Calculated properties

1. monoclinic Sn₃S₂Se₄ [Cm, No. 8], 2D sheet, 2L: HSE06@PBE theoretical smallest direct gap 1.332 eV
2. HfZrTiN3 [P3m1]: PBEsol density of states within about 0.4 eV of the Fermi level 0.342 states/eV per atom
3. orthorhombic Sn₂Ge₂Hf₃SiO₁₆ [Pmm2, No. 25]: PBEsol mean distance from Hf to its 6 nearest neighbours 2.062 Å
4. orthorhombic Y₂S₃ (yttrium(III) sulfide) [Pbcn, No. 60]: MACE-MPA-0 (machine-learned potential) bulk modulus 71 GPa
5. trigonal InGaP₂ [P3m1, No. 156], (11-20)-oriented surface, 6.1 Å thin film: PBE mean distance to the nearest neighbour 2.407 Å, distance between the film's outermost nuclei 4.595 Å, shortest distance between two atoms 2.326 Å
6. hexagonal iron germanide [P6/mmm, No. 191], (10-10)-oriented surface, 11.3 Å thin film: PBEsol work function 4.60 eV
7. 2H-SnS2 [P-3m1], sheet, 3 layers: PBEsol+D3(BJ) ionization energy 6.67 eV; vs experimental value: SnS2 (P-3m1): ionisation energy = 6.44 eV (single crystal, 300 K, slight surface contamination, possible band bending, XPS)
8. tetragonal CsRbSnBr₂Cl₄ [I-4m2, No. 119]: PBE energy of mixing from CsRbSnBr6 and CsRbSnCl6 in the F-43m structure 3.036 meV/atom
9. trigonal HfMoN₂ [P3m1, No. 156], Na incorporated on the Hf sublattice (NaHf), 1 of 9 replaced: PBEsol density of states within about 0.4 eV of the Fermi level 0.508 states/eV per atom
10. trigonal Cd₃Zn₃TeS₂Se₃ [P31m, No. 157]: Stillinger-Weber (force field) volume 25.1 Å³ per atom
11. Ti (titanium), slab cut parallel to the (10-10) plane, around 10 Å in thickness: PBEsol density of states within about 0.2 eV of the Fermi level 1.621 states/eV per atom
12. monoclinic WMoS₂Se₂ [Cm, No. 8], 2D sheet, 2L: PBE+D3(BJ) (remark: doubtful) ionization energy 5.09 eV
13. rhombohedral KNaI₂ [R-3m, No. 166]: PBEsol lattice constant a 4.720 Å, lattice constant c 23.43 Å
14. wurtzite magnesium telluride, (10-10)-oriented surface, 8.0 Å thin film: r²SCAN+D3(BJ) electron affinity 3.08 eV
15. trigonal Hf₂ZrCN₂ [P-3m1, No. 164]: MACE-MPA-0 (machine-learned potential) volume 12.1 Å³ per atom
16. trigonal Si₃Ge [P3m1, No. 156]: PBE formation energy 0.03 eV per atom
17. baddeleyite-type titania [P2₁/c, No. 14], (001)-oriented surface, 12.3 Å thin film: PBE (remark: doubtful: it includes the strain energy of another functional's geometry) surface energy 0.58 J/m²; vs experimental value: TiO2 (rutile, P42/mnm): mean surface energy = 2.2 J/m² (calorimetry)
18. hexagonal LiCl (lithium chloride) [P6₃mc, No. 186]: vdW-DF-cx volume 21.4 Å³ per atom; vs experimental value: LiCl (Fm-3m): volume = 17.00 Å³/atom (diffraction)
19. CdHgS2 [Pmm2]: PBE lattice constant a 4.224 Å, lattice constant b 4.224 Å, lattice constant c 17.86 Å
20. trigonal CoRhAl [P3m1, No. 156], (11-20)-oriented surface, 6.7 Å thin film: PBEsol surface energy 2.17 J/m²
21. tetragonal PbF₂ (lead(II) fluoride) [P4₁2₁2, No. 92], (001)-oriented surface, 12.1 Å thin film: optB86b-vdW ionization energy 6.63 eV
22. wurtzite boron phosphide, (10-10)-oriented surface, 13.9 Å thin film: PBE surface energy 1.47 J/m²
23. WMoTe4 [P21/m], Bi substituting for W, 1 in 4: PBE (remark: doubtful: it includes the strain energy of another functional's geometry) substitution energy 2.01 eV
24. rhombohedral Ga₂TeSe [R3m, No. 160], 2D sheet, 1-layer-thick film: PET-MAD-S 1.6+D3(BJ) (machine-learned potential) formation energy -0.48 eV per atom
25. monoclinic RuNiGeSi [P2₁, No. 4], (100)-oriented surface, 4.7 Å thin film: PET-OMat-S (machine-learned potential) surface energy 1.44 J/m²
26. orthorhombic Sn₂SSe [Pmc2₁, No. 26], 2D sheet, 3L: LDA (remark: doubtful) ionization energy 4.65 eV
27. half-Heusler ScAuSn: PET-MAD-S 1.6 (machine-learned potential) formation energy -0.84 eV per atom
28. orthorhombic TiVSi₄ [F222, No. 22], (110)-oriented surface, 4.1 Å thin film: PBEsol density of states within about 0.2 eV of the Fermi level 0.752 states/eV per atom
29. tetragonal platinum monosulfide, (101)-oriented surface, 12.1 Å thin film: LAK theoretical smallest direct gap 1.009 eV; vs experimental value: PtS (tetragonal, B17, P42/mmc): band gap = 0.64 eV (polycrystal, thermal gap, p-type)
30. monoclinic Mo₄S₃Se₂Te₃ [Cm, No. 8], P incorporated on the Se sublattice (PSe) (site 1 of 2), P doping level: 12.5%: PBE+D3(BJ) lattice constant a 26.08 Å, lattice constant b 3.315 Å, lattice constant c 5.688 Å, mean distance from the doped site to its 3 nearest neighbours 2.445 Å, change in volume per atom -1.359 %
31. Cd2MgZnS3Te [Pm], neutral Cd-on-Zn antisite, 32-atom cell, from the pure elements: r²SCAN formation energy 0.37 eV
32. rhombohedral Li₄Ta₃NbO₁₂ [R3, No. 146]: MACE-MPA-0 (machine-learned potential) volume 10.9 Å³ per atom